Hf substituting for Sn in Sr2SnO4 (space group P42/ncm) (1 in 4) was studied in HSE06, where its theoretical largest spacing between adjacent energy levels near the Fermi level equals 4.811 eV and its theoretical occupied-unoccupied gap equals 4.811 eV. In the lab, undoped Sr2SnO4 (Cmce) shows an optical gap of 4.6 eV (roughly, at an unstated temperature, by optical absorption).
Within B3PW91, neutral interstitial Mn (Mn_i) in monoclinic At2Mn (space group C2/m) (periodic cell with 36 atoms) is found to have a theoretical largest spacing between adjacent energy levels near the Fermi level of 1.438 eV, a total spin magnetic moment of the cell of 5 μ_B and a largest atomic spin magnetic moment of 4.524 μ_B.
Substitutional Se on the Cd site (Se_Cd) in černýite (CCdTS) (1 of 4 replaced) was studied in HSE06, where its theoretical largest spacing between adjacent energy levels near the Fermi level equals 1.299 eV and its theoretical occupied-unoccupied gap equals 1.299 eV. Experiment gives undoped Cu2CdSnS4 (tetragonal, I-42m) a band gap of 1.39 eV.
Within PBEsol, monoclinic ordered Sn0.4Ge0.6S0.2Te0.8 (space group Cm) is found to have a theoretical largest spacing between adjacent energy levels near the Fermi level of 0.206 eV and a theoretical occupied-unoccupied gap of 0.206 eV.
Within HSE06, neutral Li at an interstitial site (Li_i) in rhombohedral K4CdCl6 (tetrapotassium cadmium hexachloride) (space group R-3c) (periodic cell with 44 atoms) (remark: doubtful: the k-mesh, or the interpolation on it, may be too coarse) is found to have a theoretical largest spacing between adjacent energy levels near the Fermi level of 4.750 eV.
A neutral O vacancy (V_O) (next to 1 Al) in monoclinic ordered MgIn0.5Al1.5O4 (space group C2/m) (periodic cell with 28 atoms) was studied in HSE06, where its theoretical largest spacing between adjacent energy levels near the Fermi level equals 3.438 eV and its theoretical occupied-unoccupied gap equals 3.438 eV.
Within r2SCAN+rVV10, S substituting for B (7-fold site) in α-B (space group R-3m) (2.08% S) is found to have a theoretical largest spacing between adjacent energy levels near the Fermi level of 1.150 eV and a theoretical occupied-unoccupied gap of 0.000 eV. Experiment gives undoped B (phase not stated) a band gap of 1.55 eV (298 K).
A freestanding sheet of SSb6Te8 was studied in PBEsol, where its theoretical largest spacing between adjacent energy levels near the Fermi level equals 0.701 eV and its theoretical occupied-unoccupied gap equals 0.701 eV.
Al substituting for Fe in Cs4FeO3 (space group P-1) (1 in 4) was studied in RS-DDH (remark: doubtful: the moment doesn't fit the electron count, so bands are partly filled on this k-mesh), where its theoretical largest spacing between adjacent energy levels near the Fermi level equals 1.404 eV, its theoretical occupied-unoccupied gap equals 0.000 eV, its total spin magnetic moment of the cell equals 12 μ_B and its largest atomic spin magnetic moment equals 3.563 μ_B.
Substitutional H on the O site (H_O) (next to 1 Ni) in rhombohedral Ba3NiO4 (space group R-3c) (1 of 16 replaced) was studied in r2SCAN, where its theoretical largest spacing between adjacent energy levels near the Fermi level equals 0.776 eV and its theoretical occupied-unoccupied gap equals 0.776 eV.
Within DD-RSH-CAM+SOC, tetragonal AuLa2LiO2Te2 (space group P-4m2) is found to have a theoretical largest spacing between adjacent energy levels near the Fermi level of 2.139 eV and a theoretical occupied-unoccupied gap of 2.139 eV.
Within r2SCAN, neutral interstitial O (O_i) in tetragonal ordered LaCd0.5Zn0.5AsO (space group P-4m2) (periodic cell with 32 atoms) is found to have a theoretical largest spacing between adjacent energy levels near the Fermi level of 1.423 eV and a theoretical occupied-unoccupied gap of 1.423 eV.
A neutral O vacancy (V_O) (site 3 of 3) in monoclinic As2BaO8Pt (space group C2/m) (periodic cell with 36 atoms) was studied in DD-RSH-CAM, where its theoretical largest spacing between adjacent energy levels near the Fermi level equals 4.609 eV and its theoretical occupied-unoccupied gap equals 4.609 eV.
Within LDA, a neutral Te-on-Cd antisite in CdZn3S2Te2 (space group Pm) (32-atom cell) is found to have a theoretical largest spacing between adjacent energy levels near the Fermi level of 0.730 eV and a theoretical occupied-unoccupied gap of 0.730 eV.
Substitutional Gd on the Ti site (Gd_Ti) in anatase (titania) (1 of 10 replaced) was studied in HSE06, where its theoretical largest spacing between adjacent energy levels near the Fermi level equals 2.585 eV, its theoretical occupied-unoccupied gap equals 0.632 eV, its total spin magnetic moment of the cell equals 6 μ_B and its largest atomic spin magnetic moment equals 6.895 μ_B. Experiment gives undoped TiO2 (anatase, I41/amd) a band gap of 3.2 eV.
Zn2SiO4 (space group R-3) was studied in HSE06, where its theoretical largest spacing between adjacent energy levels near the Fermi level equals 4.780 eV and its theoretical occupied-unoccupied gap equals 4.780 eV. Experimentally, it has a band gap of 5.4 eV (willemite).
Within ωB97X, Sb substituting for As in half-Heusler TiIrAs (space group F-43m) (1 in 16) is found to have a theoretical largest spacing between adjacent energy levels near the Fermi level of 5.981 eV and a theoretical occupied-unoccupied gap of 5.981 eV.
Within HSE06, La substituting for Sr in SrMgSe2 (space group R-3m) (1 in 7) is found to have a theoretical largest spacing between adjacent energy levels near the Fermi level of 2.829 eV and a theoretical occupied-unoccupied gap of 0.000 eV.
A neutral Te vacancy (V_Te) (site 3 of 4) in monoclinic CuGa5Te8 (space group C2) (periodic cell with 42 atoms) was studied in PBEsol0, where its theoretical largest spacing between adjacent energy levels near the Fermi level equals 1.541 eV and its theoretical occupied-unoccupied gap equals 1.541 eV.
A neutral Si vacancy (V_Si) in tetragonal AlBeClNa4O12Si4 (space group I-4) (periodic cell with 46 atoms) was studied in SCAN0 (remark: doubtful), where its theoretical largest spacing between adjacent energy levels near the Fermi level equals 3.277 eV.
Within r2SCAN, rhombohedral Cd7S3SeTe3 (space group R3m) is found to have a theoretical largest spacing between adjacent energy levels near the Fermi level of 0.336 eV and a theoretical occupied-unoccupied gap of 0.336 eV.
Within HSE06, trigonal ordered Cd0.25Zn0.75S0.625Te0.375 (space group P3m1) is found to have a theoretical largest spacing between adjacent energy levels near the Fermi level of 0.581 eV and a theoretical occupied-unoccupied gap of 0.581 eV.
A freestanding sheet of ordered In0.25Ga0.75Se0.875S0.125 was studied in HISS+SOC, where its theoretical largest spacing between adjacent energy levels near the Fermi level equals 2.956 eV and its theoretical occupied-unoccupied gap equals 2.956 eV.
A neutral Ag-on-K antisite defect (Ag_K) in trigonal AgCoH6K2 (space group P-3m1) (periodic cell with 30 atoms) was studied in HSE06, where its theoretical largest spacing between adjacent energy levels near the Fermi level equals 3.098 eV and its theoretical occupied-unoccupied gap equals 3.098 eV.
RbKMnF6 (space group F-43m) was studied in HSE06, where its theoretical largest spacing between adjacent energy levels near the Fermi level equals 5.739 eV, its theoretical occupied-unoccupied gap equals 5.739 eV and its largest atomic spin magnetic moment equals 2.670 μ_B.
Substitutional Cd on the Pb site (Cd_Pb) (site 1 of 4) in monoclinic Pb4S6SeSn3 (space group Cm) (1 of 12 replaced) was studied in HSE06, where its theoretical largest spacing between adjacent energy levels near the Fermi level equals 0.567 eV and its theoretical occupied-unoccupied gap equals 0.567 eV.
Within HSE06, Ni substituting for Se (3-fold site) in Bi2Se3O10 (space group C2/c) (1 in 6) is found to have a theoretical largest spacing between adjacent energy levels near the Fermi level of 1.704 eV, a theoretical occupied-unoccupied gap of 1.608 eV, a total spin magnetic moment of the cell of 4 μ_B and a largest atomic spin magnetic moment of 1.934 μ_B.
Within r2SCAN0, hexagonal CaO11Ta4 (space group P6322) is found to have a theoretical largest spacing between adjacent energy levels near the Fermi level of 6.202 eV and a theoretical occupied-unoccupied gap of 6.202 eV. In experiments on it, the band gap is 4.5 eV (optical transmission).
Within HSE06, Se substituting for Te in HgZnSTe (space group P63mc) (1 in 8) is found to have a theoretical largest spacing between adjacent energy levels near the Fermi level of 0.655 eV and a theoretical occupied-unoccupied gap of 0.655 eV.
A neutral Ta-on-Te antisite defect (Ta_Te) in rhombohedral K3SeTaTe3 (space group R3m) (periodic cell with 32 atoms) was studied in r2SCAN, where its theoretical largest spacing between adjacent energy levels near the Fermi level equals 0.613 eV and its theoretical occupied-unoccupied gap equals 0.613 eV.
Within optB88-vdW, monoclinic N11PSr8Ta4 (space group C2) is found to have a theoretical largest spacing between adjacent energy levels near the Fermi level of 2.103 eV and a theoretical occupied-unoccupied gap of 2.103 eV.
Within vdW-DF-cx, a neutral Ba vacancy (V_Ba) in hexagonal AlBa3N3 (space group P63/m) (periodic cell with 42 atoms) (remark: doubtful: the moment doesn't fit the electron count, so bands are partly filled on this k-mesh) is found to have a theoretical largest spacing between adjacent energy levels near the Fermi level of 0.356 eV and a theoretical occupied-unoccupied gap of 0.000 eV.